| compound | symmetry | system | theory | remark | result | lab value |
|---|---|---|---|---|---|---|
| TiZrSe2Te2 | - | sheet, fixed HfZrSe2Te2 cell | BLYP | doubtful | WF 4.67 eV | - |
| zinc-blende InP | F-43m | - | GGA-PBEsol | - | theoretical energy band gap 0.56 eV | band gap = 1.34 eV (zinc blende, 300 K) |
| Pb3SnTi2O9 | Cm, no. 8 | uniaxial [010] strain of +0.5% | BLYP | doubtful: the cell may not be fully relaxed | hole eff. mass (directional harmonic avg.) 0.630 m0 | - |
| LaAuSn | P6_3mc, no. 186 | - | MACE-MPA-0 (machine-learned potential) | - | mean atomic volume 26.4 Å3/atom | - |
| HfMo3S8 | P-6m2 | - | PBE+D3(BJ) | - | ρ_calc 5.502 g cm⁻³; mean nearest-neighbor separation 2.435 Å; unit-cell parameter a 3.235 Å; unit-cell parameter c 24.07 Å; mean bond length between the Hf site and its 6 nearest neighbours 2.486 Å | - |
| silver fluoride (AgF) | P6_3/mmc, no. 194 | - | GGA-PBEsol | - | mean atomic volume 17.5 Å3/atom | AgF (Fm-3m): volume = 14.89 Å³/atom (diffraction) |
| Co2FeMg | Fm-3m | - | revPBE | - | ΔE_f 0.07 eV per atom | - |
| A15 Nb3Sb | - | biaxially strained by -3.6% in the (001) plane | r²SCAN | doubtful | electronic DOS in a window of about ±0.2 eV centered on the Fermi energy 0.436 states/eV per atom | - |
| Y2ScBiO6 | R3 | - | SevenNet-0 (machine-learned potential) | - | elastic stiffness c44 52.88 GPa | - |
| GeZrCSn | R3m | - | rVV10 | - | ρ_calc 5.545 g cm⁻³; mean nearest-neighbor separation 2.357 Å; unit-cell parameter a 3.801 Å; unit-cell parameter c 21.15 Å; mean bond length between the Zr site and its 3 nearest neighbours 2.255 Å | - |
| strontium zirconate (SrZrO3) | Imma, no. 74 | - | GGA-PBE | - | mean atomic volume 14.2 Å3/atom | SrZrO3 (Pnma): volume = 13.79 Å³/atom (diffraction) |
| Pt2Pd2GeSi3 | Pm, no. 6 | [100]–[010] shear strain: +1.5% | r²SCAN | - | mean nearest-neighbor separation 2.437 Å; min. Pd–1NN distance 2.431 Å; largest Pd–ligand distance in the first coordination shell 2.993 Å | - |
| Si3CO8 | Cmmm, no. 65 | - | GGA-PBE | - | hole eff. mass (directional harmonic avg.) 1.398 m0 | - |
| cubic neodymium cobaltite | - | - | DFT-LDA | - | theoretical energy band gap 0.00 eV | - |
| Sr3MnO5 | I4/mcm, no. 140 | - | PBE+U | - | ΔE_f -2.68 eV per atom | - |
| As2FeAlO6 | Pmm2, no. 25 | - | r2SCAN+rVV10 | - | largest local magnetic moment (spin contribution) 3.989 Bohr magnetons | - |
| In4PAs2Sb | Amm2, no. 38 | [001]–[100] shear strain: +6.75% | SevenNet-0 (machine-learned potential) | - | E(ε) − E(0) 7.316 meV atom⁻¹; shear stress 1.160 GPa | - |
| TiMoRuCo | Pmmm, no. 47 | fixed WMoRuCo cell | GGA-PBE | - | electronic DOS in a window of about ±0.2 eV centered on the Fermi energy 1.338 states/eV per atom; average electron speed at the Fermi level 3.675 10⁵ m/s; largest local magnetic moment (spin contribution) 0.000 Bohr magnetons | - |
| CdSnO2 | P4/nmm, no. 129 | fixed ZnSnO2 cell | HSE | - | theoretical energy band gap 1.00 eV | - |
| Mg2ZnCl6 | C2/m, no. 12 | +2% biaxial strain parallel to (100), zero out-of-plane strain | PBE+D3(BJ) | - | low-frequency dielectric constant 6.6 | - |
| cubic perovskite lanthanum aluminate | - | biaxially strained by +2% in the (111) plane | GW (G0W0 from PBEsol) | - | theoretical minimum direct band gap 4.829 eV | unstrained LaAlO3 (perovskite, R-3c): band gap = 5.6 eV |
| WSiC2 | P3m1, no. 156 | [11-20]–[0001] shear strain: +2.25% | PET-OMat-S (machine-learned potential) | - | E(ε) − E(0) 0.870 meV atom⁻¹; shear stress 0.955 GPa | - |
| L21 CrFe2Al | - | - | SevenNet-l3i5 (machine-learned potential) | - | bulk elastic modulus 198 GPa | - |
| Ca2O | R-3m, no. 166 | - | PBE+D3 | - | electronic DOS in a window of about ±0.2 eV centered on the Fermi energy 0.262 states/eV per atom; average electron speed at the Fermi level 2.450 10⁵ m/s | - |